First-principles data

crystal	space group	system	theory	remark	V/N [Å3/atom]	observed
ordered Ga1.5Al0.5O3	#8	+3% uniaxial strain along [001]	GFN1-xTB (tight binding)	-	11	-
Ba2RuTaO6	#123	+1% biaxial strain in the (001) plane	DFT (PBEsol)	-	13	-
TiTaNbCo9	P4mm	-	PW91	-	12	-
orthorhombic perovskite SZO	#62	-3% uniaxial strain along [010]	rigid-ion Morse (force field)	-	14	unstrained SrZrO3 (Pnma): volume 13.79 Å³/atom (diffraction)
ordered Ga0.8In0.2N	#166	+1% biaxial strain in the (0001) plane	PET-OMat-S (machine-learned potential)	-	11	-
Sn2SbS2I3	#36	-	rev-vdW-DF2	-	32	-
Y2NF2Br	#187	-	PET-MAD-S 1.6 (machine-learned potential)	-	18	-
ordered Ta0.25Nb0.75S2	#156	-	PBE+D3(BJ)	-	18	-
Mg3CdZn2O6	#156	+2% biaxial strain in the (0001) plane	SevenNet-l3i5 (machine-learned potential)	-	13	-
YAl6InN8	#12	at 12 GPa	PET-OMat-S (machine-learned potential)	-	10	-
LaPt2GePb	#25	-	DFT (PBEsol)	-	21	-
PbSrF4	#166	-	DFT (PBEsol)	doubtful	17	-
WMoO5	#38	-	vdW-DF-C09	-	13	-
Mg3Cd4HgSe8	#6	-2% biaxial strain in the (010) plane	revPBE+D3	-	27	-
InFe3O6	#146	-	PET-OMat-S (machine-learned potential)	-	11	-
Ga2AlBAs4	#6	-	GFN1-xTB (tight binding)	-	20	-